When PbFe2SnO6 (space group Fm-3m) is calculated with AM05, the net magnetization is 0.66 μB/atom.
We ran DFT-PBE on CaCrCl5 (space group C2/c) (spins ferromagnetic) and found that its net magnetization is 0.43 μB/atom.
We ran DFT-PBEsol on ScHfCo2 (space group Pm-3m) (remark: doubtful) and found that its net magnetization is 0.20 μB/atom.
We ran DFT-r2SCAN on PrAlGe (space group I41md) and found that its net magnetization is 0.77 μB/atom. As measured, it has a net moment of 0.767 μB/atom (along c, at a low temperature, from the magnetisation, on a single crystal).
When NaVSe2 (space group R-3m) (fixed NaInSe2 cell) is calculated with DFT-PBEsol, the net magnetization is 0.50 μB/atom.
When Cr2CGe (space group P6_3/mmc) (fixed Ti2CGe cell) is calculated with DFT-PBE, the net magnetization is 0.60 μB/atom.
We ran PBE+U on In2Mn4O9 (space group C2/m) and found that its net magnetization is 1.00 μB/atom.
We ran DFT-PBE on FeCoNi (space group I4mm) and found that its net magnetization is 1.69 μB/atom. Measurements on Fe0.3333Co0.3333Ni0.3333 (alloy, Fm-3m) find a saturation moment per atom of 1.7 μB (5 K, SQUID magnetometry).
We ran LAK on NiO (space group Fm-3m) (remark: not the ground state) and found that its net magnetization is 1.00 μB/atom.
When beta-Mn2V2O7 (space group C2/m) (+3% biaxial strain in the (100) plane, other dimensions held) is calculated with DFT-PBE, the net magnetization is 0.91 μB/atom.
When Fe5Co3Pt2 (space group P4/mmm) (-1% biaxial strain parallel to (001)) is calculated with PW91, the net magnetization is 1.99 μB/atom.
We ran DFT (LDA) on stannite-type Cu2MnSnS4 and found that its net magnetization is 0.60 μB/atom. Experiment gives it a saturation moment per atom of 0.5875 μB (in a saturating field, 1.4 K, vibrating-sample magnetometry).